Crystal; Symmetry; System; observed; Method; Remark; Result
RbSrCO3F; P-6m2; -1% biaxial strain in the (10-10) plane; -; MS0; -; calculated minimum direct band gap 4.886 eV
magnesium scandium aluminum oxide (MgScAlO4); Imma, no. 74; -; -; DD-r²SCANH; -; calculated band-gap energy 7.35 eV
barium platinum zinc germanide (BaPtZn2Ge); I4mm, no. 107; -; -; PET-OMat-S (machine-learned potential); without LO-TO splitting; highest optical phonon frequency at Γ 173 cm⁻¹
InAl2Ga2As5; Imm2; -; -; PET-MAD-S 1.6 (machine-learned potential); -; "transverse wave speed cT in a polycrystalline solid 2.784 km s⁻¹; Debye temperature (elastic) 319.9 K"
indium gallium aluminum nitride (InGa2Al2N5); Imm2, no. 44; -; -; PET-MAD-S 1.6 (machine-learned potential); -; Debye temperature (elastic) 637.0 K
intermetallic LaCuGaAl2; Imm2, no. 44; -; -; r²SCAN; -; "electron-phonon coupling strength λ 0.306; electron MFP at 300 K 12.46 nm"
LiCu2BiS4; I-42m; -; -; HSE; doubtful; calculated minimum direct band gap 0.250 eV
KB2NbO6; R-3; -; -; r²SCAN; doubtful; harmonic average of the effective mass of holes over crystal directions 3.549 m₀
HgCdSTe; Pmm2, no. 25; -; -; GGA-PBEsol; -; cell volume per atom 29.4 Å3/atom
intermetallic Nb10MnRe; I4/mmm, no. 139; -; -; HSE03; -; calculated band-gap energy 0.00 eV
potassium thallium hafnium fluoride (KTlHfF6); P312, no. 149; -; -; GGA-PBEsol; doubtful; harmonic average of the effective mass of holes over crystal directions 5.643 m₀
ilmenite TiNiO3; -; -1.5% uniaxial deformation along [0001]; unstrained TiNiO3 (R-3): volume 10.11 Å³/atom (diffraction); SevenNet-l3i5 (machine-learned potential); not the ground state; cell volume per atom 10.3 Å3/atom
cadmium tin telluride (CdSnTe2); R-3m, no. 166; using the MgSnTe2 cell parameters; -; rSCAN; -; "electronic density of states near the Fermi level (within about 0.2 eV) 0.224 states/eV per atom; mean Fermi velocity ⟨vF⟩ 5.895 10⁵ m/s"
HgSr2O2Br2; C2/m, no. 12; -; -; r²SCAN; -; ΔHf -2.22 eV per atom
6H-ZnS; P63mc; at 3 GPa; ZnS (4-layer polytype, P63mc) at ambient pressure: volume 19.81 Å³/atom (diffraction); r²SCANh; -; cell volume per atom 18.9 Å3/atom
intermetallic TiAg3; P6_3/mmc, no. 194; -1% biaxial strain parallel to (0001); -; GGA-PBEsol; -; "electronic density of states near the Fermi level (within about 0.2 eV) 1.073 states/eV per atom; spin polarization around the Fermi energy 23.29 %; largest atomic spin magnetic moment 0.642 Bohr magnetons; strain-induced change in total energy 2.319 meV atom⁻¹; mean in-plane stress σ∥ (positive = tensile) -2.300 GPa"